Simulation summary

| Formula | Space group | Method | Remark | Result | experiment |
|---|---|---|---|---|---|
| monoclinic Rb2NaCrI6 | C2/m, no. 12 | r2SCAN+U+rVV10 shifted to the HSE06 gap | - | computed absorption onset energy minus bandgap 0.12 eV; optical absorption edge at 10 μm⁻¹ (direct transitions only) 2.39 eV; linear absorption coefficient (direct transitions, 589 nm) 0.00 per μm; η_max of an ideal 0.5 μm thick solar cell (direct transitions only) 17.9 % | - |
| CrTi3Se6 | R-3 | r2SCAN | - | B/G 1.27; longitudinal wave velocity 4.52 km/s; transverse wave speed cT 2.80 km/s; average speed of sound 3.09 km/s; Debye temperature θD 335 K; amorphous limit of the lattice thermal conductivity 0.75 W m-1 K-1 | - |
| Pr2Mn3Sb4S12 | P-1 | r2SCAN | - | magnitude of the Mn spin magnetic moment with spin-orbit coupling, excluding 4f moments 4.25 μB; net spin magnetic moment with spin-orbit coupling, excluding 4f moments 0.07 μB per formula unit | - |
| hexagonal SrZn5 | P6/mmm, no. 191 | r2SCAN | - | G-modulus 36.8 GPa; tensile modulus 93.0 GPa; Poisson ratio 0.26; density 6.31 g/cm^3; modulus of hydrostatic compression 64.5 GPa; Ranganathan–Ostoja-Starzewski anisotropy index 0.56 | - |
| Mn6CoRu | Cmmm | r2SCAN | - | manganese 3d density of states at the Fermi energy per eV per manganese atom 0.28; cobalt 3d density of states at the Fermi energy per eV per cobalt atom 0.12; ruthenium 4d density of states at the Fermi energy per eV per ruthenium atom 0.19 | - |
| NaTlUF6 | P-31c | r2SCAN+U shifted to the HSE06 gap | - | zero-frequency electronic refractive index 1.52; high-frequency relative permittivity 2.30; n at 589 nm 1.53; long-wavelength Δn 0.014; Δn(589 nm) 0.015; Abbe number 49 | - |
| NaAl(PO4)F | C2/c | GW (G0W0@r2SCAN) | - | computed Eg^dir 9.72 eV; Z factor at the valence band edge 0.83; spectral weight of the quasiparticle peak at the CBM 0.88 | - |
| trigonal BaPtSbO6 | P312, no. 149 | r2SCAN | - | B/G 2.63; longitudinal wave velocity 4.74 km/s; transverse wave speed cT 2.38 km/s; average speed of sound 2.67 km/s; Debye temperature θD 318 K; amorphous limit of the lattice thermal conductivity 0.84 W m-1 K-1 | - |
| monoclinic LaPtF7 | P21/c, no. 14 | r2SCAN | - | electron m* at 11° relative to the c axis 8.2 m_0; me* (11° from a*) 26 m_0; b-axis electron effective mass 33 m_0 | - |
| monoclinic Na3Y2PuSe6 | C2/m, no. 12 | r2SCAN+rVV10 | - | mean atoms-in-molecules (AIM) charge on Na 0.86 e; mean atoms-in-molecules (AIM) charge on Y 1.97 e; mean atoms-in-molecules (AIM) charge on Pu 1.73 e; mean atoms-in-molecules (AIM) charge on Se -1.37 e | - |
| orthorhombic MgCoGa | Imma, no. 74 | r2SCAN | - | electric field gradient Vzz at Mg 0.68 ×10²¹ V/m²; EFG asymmetry (Mg) 0.34; absolute value of eQV_zz/h at the magnesium nucleus 3.28 MHz; highest Mg NQR frequency 0.963 MHz; electric field gradient Vzz at Co 1.47 ×10²¹ V/m²; EFG asymmetry (Co) 0.39 | - |
| monoclinic Rb2Mg3O4 | C2/c, no. 15 | r2SCAN | - | convex hull distance ΔE_hull 31 meV/atom; E_coh 4.31 eV atom⁻¹; density 3.64 g/cm^3 | - |
| MnPt12Zn3 | P4/mmm | r2SCAN | - | G-modulus 80.0 GPa; tensile modulus 215 GPa; Poisson ratio 0.35; density 18.2 g/cm^3; modulus of hydrostatic compression 233 GPa; Ranganathan–Ostoja-Starzewski anisotropy index 0.48 | - |
| AgMnIn4S8 | R3m | r2SCAN | - | silver 4d density of states at the Fermi energy per eV per silver atom 0.16; manganese 3d density of states at the Fermi energy per eV per manganese atom 0.66; indium 5s density of states at the Fermi energy per eV per indium atom 0.005; indium 5p density of states at the Fermi energy per eV per indium atom 0.012; sulfur 3p density of states at the Fermi energy per eV per sulfur atom 0.23 | - |
| monoclinic YbV4O8 | P21/c, no. 14 | r2SCAN+U | - | resistivity × MFP, worst axis 575 ×10⁻¹⁶ Ω m²; degree of transport spin polarisation 100 % | - |
| Sc2Pt2Bi | P4/mbm | r2SCAN | - | N(EF) 0.46 per eV per atom | - |
| CsNaCdSe2 | I-4m2 | r2SCAN+rVV10 | - | shortest Cd–Se bond length 2.75 Å; shortest Na–Se bond length 2.75 Å; shortest Cs–Se bond length 3.83 Å | - |
| triclinic C40H24S2 | P-1, no. 2 | HSE06 | - | computed Eg^dir 1.26 eV; computed band gap with SOC 1.26 eV | C40H24S2 (P-1): optical gap 1.81 eV (film, UV-vis absorption onset) |
| TmHIBr | R3m | r2SCAN+rVV10 | - | average electron effective mass 0.86 m_0 | - |
| orthorhombic RuPdZnGa | Pmmm, no. 47 | r2SCAN | - | formation energy -0.45 eV atom⁻¹ | - |
| hexagonal GdV6Sn6 | P6/mmm, no. 191 | r2SCAN | - | V/N 19.2 Å3/atom | - |
| monoclinic Ag4Al7 | C2/m, no. 12 | r2SCAN | metallic, and in good metals electrons carry most of the heat | B/G 2.37; longitudinal wave velocity 5.22 km/s; transverse wave speed cT 2.71 km/s; average speed of sound 3.04 km/s; Debye temperature θD 356 K; amorphous limit of the lattice thermal conductivity 0.92 W m-1 K-1 | - |
| orthorhombic Ho2Pt | Pnma, no. 62 | r2SCAN | - | mean imaginary dielectric constant ε₂ due to interband transitions at wavelengths of 800 to 2500 nm 28 | - |
| tetragonal LaMgSn6 | P4/mmm, no. 123 | r2SCAN | - | resistivity × MFP, worst axis 14.4 ×10⁻¹⁶ Ω m² | - |
| tetragonal Sc2IrPd3Si4 | P-4m2, no. 115 | r2SCAN | - | ωp 4.42 eV; square root of the mean-square Fermi velocity 5.65 ×10⁵ m/s; ρ0λ product 14.9 ×10⁻¹⁶ Ω m²; lowest free-carrier plasma energy 4.36 eV; maximum Drude plasma frequency 4.54 eV; ρλ product along the best axis 14.7 ×10⁻¹⁶ Ω m² | - |
| monoclinic ZnNiF5 | P21/c, no. 14 | r2SCAN+U | - | shortest Ni–F bond length 1.77 Å; shortest Zn–F bond length 1.95 Å | - |
| trigonal Hf2Rh3Zn | P-3m1, no. 164 | r2SCAN | - | hafnium 5d density of states at the Fermi energy per eV per hafnium atom 0.55; rhodium 4d density of states at the Fermi energy per eV per rhodium atom 0.64; zinc 3d density of states at the Fermi energy per eV per zinc atom 0.007 | - |
| tetragonal La2Rh4Ga3Sn | P-4m2, no. 115 | r2SCAN | - | compression modulus 124 GPa | - |
| orthorhombic Ba2ScAs2 | Ibam, no. 72 | r2SCAN+rVV10 | - | compression modulus 42 GPa | - |
| monoclinic Ga2VI8 | C2/m, no. 12 | r2SCAN+U+rVV10 | - | mean atoms-in-molecules (AIM) charge on Ga 1.04 e; mean atoms-in-molecules (AIM) charge on V 1.23 e; mean atoms-in-molecules (AIM) charge on I -0.41 e | - |
| monoclinic nickel digermanide | C2/m, no. 12 | r2SCAN | - | formation energy -0.03 eV atom⁻¹ | - |
| cubic CaPt3O4 | Pm-3n, no. 223 | r2SCAN | - | 400–700 nm absorption cross section per volume of a sphere in water in the small-particle limit 18 μm²/μm³; 700–1350 nm absorption cross section per volume of a sphere in water in the small-particle limit 8.0 μm²/μm³ | - |